Simulation summary

Hf3RhCoCuAl3 (space group P-6) by DFT (r2SCAN) => a-axis lattice constant 7.069 Å, cell length c 3.314 Å, density ρ 9.746 g/cm³, mean nearest-neighbor separation 2.567 Å, average bond length from Rh to its 9 closest atoms 2.736 Å
Nb₃Si₂ (space group P4/mbm) by DFT (PBEsol) => a-axis lattice constant 6.702 Å, cell length c 3.476 Å
ordered Cd₀.₂₅Hg₀.₂₅Zn₀.₅Te (space group Pm), substitutional Bi impurity at the Te site (next to 2 Cd, 1 Hg and 1 Zn), 1 of 16 replaced by DFT (r2SCAN) => a-axis lattice constant 7.451 Å, cell parameter along the b axis 4.437 Å, cell length c 7.725 Å, mean distance between the dopant and its 4 nearest neighbours 2.773 Å, lattice volume change on a per-atom basis 0.165 %
Ba₈IrO₂ (space group P1̄) by DFT (r2SCAN) => a-axis lattice constant 7.308 Å, cell parameter along the b axis 8.903 Å, cell length c 8.903 Å
ordered Rb₀.₅K₀.₅SrBi (space group P4mm) by hybrid DFT (HSE06) => a-axis lattice constant 5.721 Å, cell length c 8.681 Å, density ρ 4.195 g/cm³, mean nearest-neighbor separation 3.465 Å, average nearest-neighbor distance for rubidium atoms 3.662 Å
Ti₃WCu₂ (space group P4/mmm), substitutional Pd impurity at the Cu site, 6.25% Pd-doped by DFT (r2SCAN) => a-axis lattice constant 3.146 Å, cell length c 9.076 Å, mean distance between the dopant and its 14 nearest neighbours 2.894 Å, lattice volume change on a per-atom basis 0.482 %
ilmenite NiTiO₃ (space group R3̄), substitutional Re impurity at the Ti site, 1 of 8 replaced by DFT (PBEsol) (remark: not the ground state; doubtful) => a-axis lattice constant 5.001 Å, cell length c 13.63 Å, mean distance between the dopant and its 6 nearest neighbours 1.965 Å, lattice volume change on a per-atom basis 0.566 %
ZrVB4 (space group P6/mmm), Hf substituting for Zr, 1 in 4 by DFT (r2SCAN) => a-axis lattice constant 3.076 Å, cell length c 6.559 Å, mean distance between the dopant and its 12 nearest neighbours 2.513 Å, lattice volume change on a per-atom basis -0.529 %
1T-VS₂ by r2SCAN+D3(BJ) => a-axis lattice constant 3.247 Å, cell length c 5.703 Å; vs experimental value: a = 3.29, c = 5.66 Å (octahedral, metal-rich sample)
Ni₉Al₂Ge (space group P4/mmm) by DFT (r2SCAN) => a-axis lattice constant 3.528 Å, cell length c 10.60 Å
SrZnB₂O₅ (space group C2) by DFT (r2SCAN) => a-axis lattice constant 6.227 Å, cell parameter along the b axis 9.087 Å, cell length c 3.809 Å
Nb₅Ga₄ (space group P6₃/mcm), substitutional Li impurity at the Ga site (9-fold site), 1 of 16 replaced by DFT (r2SCAN) => a-axis lattice constant 7.949 Å, cell length c 5.430 Å, mean distance between the dopant and its 9 nearest neighbours 2.802 Å, lattice volume change on a per-atom basis -0.208 %
TiAl3-type Pd3In (space group I4/mmm) by DFT (r2SCAN) => a-axis lattice constant 4.115 Å, cell length c 7.548 Å; vs experimental value: a = 4.1, c = 7.476 Å
InGaAlAsSb₂ (space group P1) by DFT (r2SCAN) => a-axis lattice constant 4.344 Å, cell parameter along the b axis 6.144 Å, cell length c 7.488 Å, density ρ 5.092 g/cm³, mean nearest-neighbor separation 2.559 Å, average bond length from Ga to its 4 closest atoms 2.609 Å
Ti₃AuH₃ (space group Pm3̄n), substitutional W impurity at the Ti site, 1 of 12 replaced by DFT (r2SCAN) => a-axis lattice constant 5.265 Å, mean distance between the dopant and its 4 nearest neighbours 1.823 Å, lattice volume change on a per-atom basis -0.208 %
Rb2MnCl4 (space group I4/mmm), I substituting for Cl (next to 1 Mn), 1 in 16 by hybrid DFT (HSE06) => a-axis lattice constant 5.097 Å, cell length c 16.59 Å, d_avg (doped site to nearest atom) 2.924 Å, lattice volume change on a per-atom basis 2.435 %
Hg₇ZnAsTe₇ (space group Cm), pair arrangement: intermediate by DFT (r2SCAN) => a-axis lattice constant 15.72 Å, cell parameter along the b axis 9.069 Å, cell length c 15.88 Å, closest separation of the As atom pair 6.247 Å
ε-GaSe by r2SCAN+D3(BJ) => a-axis lattice constant 3.757 Å, cell length c 16.06 Å; vs experimental value: a = 3.755 Å
KP (space group P2₁2₁2₁) by DFT (r2SCAN) => a-axis lattice constant 6.032 Å, cell parameter along the b axis 6.533 Å, cell length c 11.33 Å, density ρ 2.085 g/cm³, mean nearest-neighbor separation 2.725 Å, minimum nearest-neighbour distance 2.246 Å; vs experimental value: a = 6.016, b = 6.5, c = 11.288 Å (diffraction, on the paper's own axes)
ordered Sc₀.₆₂₅Al₀.₃₇₅N (space group Pmmm) by DFT (r2SCAN) => a-axis lattice constant 3.044 Å, cell parameter along the b axis 4.399 Å, cell length c 12.24 Å
rock-salt GeSe (space group Fm3̄m) by r2SCAN+rVV10 => a-axis lattice constant 5.578 Å, density ρ 5.801 g/cm³, mean nearest-neighbor separation 2.789 Å, average bond length from Se to its 6 closest atoms 2.789 Å; vs experimental value: a = 5.73 Å (high-temperature cubic B1); GeSe (Pnma): density 5.6 g/cm³
ordered Sn₀.₇₅Ge₀.₂₅Se (space group P4/mmm) by DFT (r2SCAN) => a-axis lattice constant 4.198 Å, cell length c 11.81 Å, density ρ 5.941 g/cm³, mean nearest-neighbor separation 2.892 Å, average bond length from Se to its 6 closest atoms 2.963 Å
PtSSe (space group P3̄m1), substitutional Ga impurity at the Pt site, 1 of 8 replaced by r2SCAN+D3(BJ) => a-axis lattice constant 3.638 Å, cell length c 10.17 Å, mean distance between the dopant and its 6 nearest neighbours 2.510 Å, lattice volume change on a per-atom basis -2.207 %
Sr7In3O2 (space group P2/m), Fe substituting for In (next to 2 In and 10 Sr), 1 in 6 by DFT (r2SCAN) => a-axis lattice constant 5.168 Å, cell parameter along the b axis 5.194 Å, cell length c 13.11 Å, mean distance between the dopant and its 12 nearest neighbours 3.683 Å, lattice volume change on a per-atom basis 0.421 %